Within r2SCAN, the (010) surface of FeNi3B4 in Amm2 (5.7 Å film) is found to have a density of states within about 0.2 eV of the Fermi level of 0.412 states/eV per atom, a spin polarisation near the Fermi level of -5.91 % and a largest spin moment on one atom of 1.990 μB.
orthorhombic Hf₂Ti₂NbN₅ in Imm2, no. 44 was studied in PBE (remark: doubtful: it includes the strain energy of another functional's geometry), where its formation energy equals -1.56 eV/atom.
marcasite-type iron diselenide was studied in PBE (remark: doubtful), where its volume equals 16.7 Å³/atom. Measurements on it find a volume of 16.61 Å³/atom (diffraction).
Al substituting for Sn in Au5Sn in R32 (1 in 4) was studied in PBE (remark: doubtful), where its substitution energy equals -0.51 eV.
Within r2SCAN, a neutral Pt vacancy in MgAgAs-type TiPtGe (24-atom simulation cell, with respect to the elemental phases) (remark: doubtful: it includes the strain energy of another functional's geometry) is found to have a formation energy of 3.75 eV.
monoclinic In₂Al₆As₅N₃ in Pm, no. 6 was studied in r2SCAN, where its density equals 4.572 g/cm³, its mean distance to the nearest neighbour equals 2.130 Å, its lattice constant a equals 6.232 Å, its lattice constant b equals 3.677 Å, its lattice constant c equals 12.81 Å and its β of the conventional cell equals 90.17 °.
Si substituting for Al in RhAl2 in Fm-3m (1 in 16) was studied in r2SCAN (remark: doubtful), where its substitution energy equals 0.13 eV.
Ta-site Ti in tetragonal TaNb₃CN₃ in P4mm, no. 99 (1 out of 4) was studied in PET-OMat-S (machine-learned potential), where its substitution energy equals -1.23 eV.
Within SevenNet-0 (machine-learned potential), the (11-20) surface of ZnSiN2 in R3m (9.3 Å film) is found to have a surface energy of 0.90 J/m2.
Within PBE, a (100)-oriented surface of monoclinic Cu₃Al₂ in C2/m, no. 12 (10.6 Å thick film) is found to have a work function of 4.44 eV.
Ga3Al3P2As4 in Cm was studied in r²SCAN+D3(BJ) (remark: doubtful: it includes the strain energy of another functional's geometry), where its formation energy equals -0.54 eV/atom.
rhombohedral ScInO₃ in R3̄, no. 148 was studied in LDA, where its mean electron effective mass equals 0.44 m_e.